Calculated properties

Formula, Symmetry, System, Theory, Remark, Calculated band gap [eV], measured
HfNF, F-43m, "-3.6% strain along the [111] axis, no transverse cell relaxation", LDA, -, 3.9, -
AgCrHfS4, P2/m, -, HSE03, -, 1.0, -
ordered Sc0.5In0.5N, R-3m, "(10-10) biaxial strain, ε = -2%", WC, -, 1.8, -
ordered InGa0.5Al0.5O3, Cm, uniaxial strain ε = -3% along [010], HSE06@PBE, -, 3.0, -
niobia (Nb2O5), P2/m, -, PBEsol, -, 1.7, "band gap = 3.1 eV (monoclinic, powder, diffuse reflectance spectroscopy)"
Na9Pb4, Cmcm, -, LDA, -, 0.0, -
hafnium dioxide (HfO2), Pca21, -, mBJ, -, 6.0, HfO2 (phase not stated): band gap = 6.0 eV (gate oxide)
ordered Si0.5Ge1.5N2O, P1, uniaxial strain ε = +0.8% along [010], PBE+D3(BJ), -, 3.0, -
1T-hafnium disulphide, -, +1.5% shear deformation between [1-100] and [0001], GW (G₀W₀@PBE), -, 1.8, unstrained HfS2 (P-3m1): band gap = 1.96 eV (indirect)
ordered Sn0.25Ge0.75Se, Pm, uniaxial strain ε = +1.5% along [010], GW (G₀W₀@PBE), -, 0.8, -
ordered In0.5Ga0.5Te, -, freestanding sheet, HSE06@PBE, -, 2.0, -
magnesium metasilicate perovskite, -, "+1.5% strain along the [100] axis, no transverse cell relaxation", HSE06@PBE, -, 7.5, "unstrained MgSiO3 (enstatite, Pbca): band gap = 8.8 eV (300 K, normal-incidence specular reflectance)"
TaSn2Se6, P-3m1, "(0001) biaxial strain, ε = +3%", PBE+D3(BJ), -, 0.0, -
antimony(III) selenide (Sb2Se3), -, freestanding sheet, RPBE, -, 0.8, -
ordered Ta0.5Nb0.5SbO5, Pm, -, HSEsol, -, 3.0, -
ThPd2Si2, I4/mmm, "+2.4% biaxial strain in the (001) plane, other dimensions held", r²SCAN, -, 0.0, -
Hf5NbN6, P-3m1, -, TPSS, -, 0.0, -
sodium chromite (NaCrO2), C2/m, uniaxial strain ε = +3% along [001], PBE, -, 1.8, -
SnHfS4, P-3m1, -, PBE+D3(BJ), -, 0.9, -
copper iron tin sulfide (Cu2FeSnS4), Fmm2, "+1.5% strain along the [100] axis, no transverse cell relaxation", PBE0, -, 1.9, "unstrained Cu2FeSnS4 (tetragonal stannite, I-42m): band gap = 1.32 eV (powder, UV-Vis-NIR absorption)"
wurtzite Si0.5Ge0.5, -, under 4 GPa, LDA, -, 0.3, "Si0.5Ge0.5 (alloy, amorphous): optical gap = 1.43 eV (film, hydrogenated a-Si,Ge:H, about 50 at.% Ge, magnetron sputtered, Tauc plot)"
CdHg5S6, Pm, "(001) biaxial strain, ε = -2.25%", PBE, -, 0.0, -
ordered In0.25Ga0.25Al0.5As0.25Sb0.75, Pm, "+2% strain along the [010] axis, no transverse cell relaxation", PBE, doubtful: the gap is so narrow that the bands may be crossed or inverted, 0.1, -
YMn2Ge2C, P4/mmm, ferromagnetic order, r²SCAN, -, 0.0, -